calciborite (CaB2O4) (Pccn): calculated and measured properties

### Density
| source | value | notes |
|---|---|---|
| DFT-HSE06 | 2.87 g/cm³ | calculated |
| DFT-r2SCAN | 2.88 g/cm³ | calculated |
| lab | 2.885 g/cm³ | II, high-pressure form |
| lab | 2.88 g/cm³ | calciborite, directly measured, natural mineral |
| lab | 2.878 g/cm³ | calciborite |

### Volume
| source | value | notes |
|---|---|---|
| DFT-r2SCAN | 10.34 Å³/atom | calculated |
| DFT-HSE06 | 10.37 Å³/atom | calculated |
| lab | 10.35 Å³/atom | diffraction |